Computed values

Compound & Space group & Case & Theory & Average volume per atom [Å³/atom] & measured \\
\hline
CaGeN$_{4}$SiZn & I$\bar{4}$, no. 82 & - & r2SCAN & 11.9 & - \\
Ga$_{3}$In$_{4}$P$_{6}$Sb & R3m, no. 160 & - & r2SCAN & 24.6 & - \\
AlNbRu$_{2}$ & Pm$\bar{3}$m, no. 221 & - & r2SCAN & 14.6 & AlNbRu2 (Fm-3m): volume 14.43 Å³/atom (diffraction) \\
scheelite-type YVO4 & I41/a & -2.4% biaxial strain in the (100) plane & PET-OMat-S (machine-learned potential) & 11.9 & unstrained YVO4 (I41/amd): volume 13.28 Å³/atom (diffraction) \\
H$_{4}$PtSr$_{2}$ & I4/mmm, no. 139 & - & vdW-DF-cx & 14.3 & - \\
MnMoNb$_{2}$Ta$_{8}$ & I4/mmm, no. 139 & - & PBEsol & 16.8 & - \\
Ag$_{3}$Cu$_{5}$ & P2/m, no. 10 & - & EAM (force field) & 14.3 & - \\
Ba2IrNiZn6 & R-3m & -1% uniaxial strain along [1-100] & PBEsol & 20.9 & - \\